Crystal  Symmetry  System  Functional  Remark  Result  observed
Rh3Al  I4/mmm  (213) surface  r2SCAN  -  workfunction 4.71 eV  -
Ni$_2$Pd$_4$GaSi$_5$  No. 31  V$_{\mathrm{Ni}}^{0}$ defect  r2SCAN  -  net magnetic moment of the vacancy supercell relative to the pristine supercell 0.00 Bohr magnetons  -
K$_2$S$_3$O$_6$  No. 62  -  r2SCAN  -  computed band gap E$_g$ 4.05 eV  -
Pt$_3$GaGe$_5$  No. 31  -  r2SCAN  -  density 10.62 g/cc; formation energy with respect to competing phases 56 meV per atom; cohesive energy (E$_{coh}$) 4.70 eV atom⁻¹; electronic density of states at the Fermi level N(E$_F$) 0.45 per eV per atom  -
NdScGe  No. 139  -  r2SCAN  4f moments left out  max. atomic moment 0.25 Bohr magnetons; μ_0M_s 0.16 T; modulus of the electron spin polarization P(E$_F$) 49 %; FM stabilisation energy against the most favourable competing order 15 meV per magnetic atom  -
CuAl2Hf2N5  R-3m  -  r2SCAN  -  computed E$_g$ (direct) 1.05 eV  -
Mn$_2$Ni$_3$Si  No. 194  -  r2SCAN  -  net magnetic moment μ 0.00 μB/atom  -
Ca$_3$N$_4$  No. 12  -  r2SCAN  -  max. atomic moment 0.19 Bohr magnetons; μ_0M_s 0.00 T; FM stabilisation energy against the most favourable competing order -9 meV per magnetic atom  -
SrSc$_2$Hf$_2$N$_5$ (31$\bar{2}$)  No. 12  -  r2SCAN  -  workfunction 1.63 eV  -
MgWN$_2$ (0001)  No. 187  -  r2SCAN  -  surface energy 2.10 J m-2  -
BaO6  Ccce  -  r2SCAN+rVV10  -  net magnetic moment μ 0.00 μB/atom  -
SrBi$_2$Se$_4$  No. 166  -  HSE06 with spin-orbit coupling  -  SOC-included electronic gap at the HSE06 level 0.52 eV; signed inversion gap at the HSE06 level (positive if normal, negative if inverted) 0.52 eV  -
AgV$_2$F$_7$  No. 2  -  r2SCAN  -  computed band gap E$_g$ 0.31 eV  -
LiBaPd  P4/nmm  -  r2SCAN  -  G 14 GPa; elastic modulus 36 GPa  -
KTh$_2$(PO$_4$)$_3$  No. 15  -  HSE06  -  computed band gap E$_g$ 7.01 eV  -
Hf3Si2N6  R-3m  (0001) surface  r2SCAN  -  surface energy 0.08 J m-2  -
La$_3$BeAlO$_7$  No. 173  -  r2SCAN+U  -  density 5.91 g/cc; formation energy with respect to competing phases 86 meV per atom  -
SeO$_2$  No. 19  -  r2SCAN+rVV10  -  density 4.26 g/cc; formation energy with respect to competing phases 24 meV per atom; cohesive energy (E$_{coh}$) 3.53 eV atom⁻¹  SeO2 (selenolite, P42/mbc): density = 4.162 g/cm³
Pb$_3$Y$_4$F$_{18}$  No. 114  -  r2SCAN  -  cell volume per atom 13.7 Å3/atom  -
Pd$_5$GeTe$_2$  No. 139  -  r2SCAN  -  density 9.08 g/cc; cohesive energy (E$_{coh}$) 3.98 eV atom⁻¹; electronic density of states at the Fermi level N(E$_F$) 0.378 per eV per atom  -
Rh$_2$SiSb (011)  No. 11  -  PBEsol  -  workfunction 4.71 eV  -
Li₂BaSnSe₄  I4̄2m  -  HSE06  -  computed E$_g$ (direct) 2.62 eV; bandgap calculated with spin–orbit coupling (SOC) 2.62 eV  band gap = 2.18 eV (tetragonal), band gap = 2.18 eV (powder)
ZrAl$_2$  No. 191  -  r2SCAN  -  enthalpy of formation -0.49 eV atom⁻¹  ZrAl2 (P63/mmc): formation enthalpy = -147 kJ/mol (298.15 K, value recommended from a review of earlier thermodynamic measurements)
Li$_3$Cu(C$_5$H$_4$O$_3$N$_2$)(C$_6$H$_4$O$_3$N)$_2$(C$_7$H$_4$O$_3$)·4H$_2$O  No. 1  -  r2SCAN+D4  the magnetic order is undecided  net magnetic moment μ 0.00 μB/atom  -
Rb$_{15}$Ag$_8$Tb$_8$CuCl$_{48}$  No. 146  -  PBEsol  -  cell volume per atom 28.6 Å3/atom  -
CaCu5-type YCu$_5$ (21$\bar{3}$0)  No. 191  -  r2SCAN  -  surface energy 1.60 J m-2  -
TiTa$_4$Re$_4$Os (0001)  No. 166  -  r2SCAN  -  surface energy 3.64 J m-2  -
BaGa$_4$O$_7$  No. 176  -  r2SCAN, without spin-orbit coupling, at 300 K  -  electron effective mass for density of states calculations 0.32 m0; hole density-of-states effective mass 9.75 m0  -
Ga2S3  Imm2  -  r2SCAN  -  enthalpy of formation -0.81 eV atom⁻¹  Ga2S3 (Cc): formation enthalpy = -516.3 kJ/mol (298 K)
delta-MoN  P63mc  (10-10) surface  learned potential, on a structure that it relaxed and DFT didn't  -  CO adsorption energy from a machine learning potential (structure relaxed with that potential, not DFT) -1.19 eV  -
BaTiSe$_3$  No. 62  -  HSE06  -  computed band gap E$_g$ 0.59 eV  BaTiSe3 (P31c): band gap = 0.2 eV (lowest absorption edge in polarised infrared transmission)
Li$_4$CdGe$_2$Te$_3$S$_4$  No. 5  -  r2SCAN+rVV10  -  cell volume per atom 24.4 Å3/atom  -